Calculated properties

[HSEsol] AgSn₂SbSe₄ (#65): volume = 25 Å³/atom
[r2SCAN+U] NiCoAlO4 (Imma): volume = 9 Å³/atom
[DFT-PBE] V3Si (P63/mmc): volume = 13 Å³/atom [measured: V3Si (Pm-3n): volume 13.15 Å³/atom (diffraction)]
[DFT-r2SCAN] NaMgFe₂O₄ (#166): volume = 10 Å³/atom
[DFT-r2SCAN] CsICl₂ (#166): volume = 36 Å³/atom [measured: volume 35.27 Å³/atom (diffraction)]
[DFT-PBE] DySCl (#14): volume = 25 Å³/atom
[r2SCAN+D4] BiBr (C2/m): volume = 36 Å³/atom
[r2SCAN+rVV10] Li₂MnTeO₆ (#163): volume = 10 Å³/atom